Simulation summary

Q: What does HSE06 give for ZnS₂O₆·6H₂O in P1̄, No. 2?
A: The calculated band gap is 7.19 eV.

Q: What does HSE06 give for Cs₂EuV₄O₁₂ in P4/mmm, No. 123?
A: The calculated band gap is 0.53 eV.

Task: estimate the HSE06 result for LaEuCoH₆ in F4̄3m, No. 216.
Answer: calculated band gap 0.00 eV

Task: estimate the HSE06 result for Ba₃Fe₂TiO₈ in Ama2, No. 40.
Answer: calculated band gap 3.06 eV

Q: What does HSE06 give for Li3Pa2TiSe6 in C2/m?
A: The calculated band gap is 0.00 eV.

Task: estimate the HSE06 result for AlPaTiO₆ in P3̄1c, No. 163.
Answer: calculated band gap 4.49 eV

Task: estimate the HSE06 result for MnAlGe (manganese aluminum germanide) in Amm2, No. 38.
Answer: calculated band gap 0.00 eV
Experiment gives MnAlGe (P4/nmm) a band gap of 0 eV (metallic, no gap).

Q: What does r2SCAN give for Sc₃Pd₂ in P4/mbm, No. 127?
A: The calculated band gap is 0.00 eV.

Q: What does r2SCAN give for HfPd₂Ag in P4/mmm, No. 123?
A: The calculated band gap is 0.00 eV.

Task: estimate the HSE06 result for Rb2RhI2Br4 in Fmmm.
Answer: calculated band gap 0.00 eV

Task: estimate the r2SCAN result for BaLaAg3 in Cmcm.
Answer: calculated band gap 0.00 eV

Task: estimate the HSE06 result for TiTa₄S₁₀ in R3m, No. 160.
Answer: calculated band gap 0.00 eV
As measured, Ti0.2Ta0.8S2 (alloy) has a band gap of 0 eV (a metal, no gap).

Task: estimate the r2SCAN result for CaY₃Mn₄Si₄ in P4mm, No. 99.
Answer: calculated band gap 0.00 eV

Q: What does HSE06 give for Ti₄O₃F₉ in C2, No. 5?
A: The calculated band gap is 0.88 eV.

Q: What does HSE06 give for LaIrGeSi in Cmcm?
A: The calculated band gap is 0.00 eV.

Q: What does HSE06 give for MnPdRhSe₄ in Cm, No. 8?
A: The calculated band gap is 0.00 eV.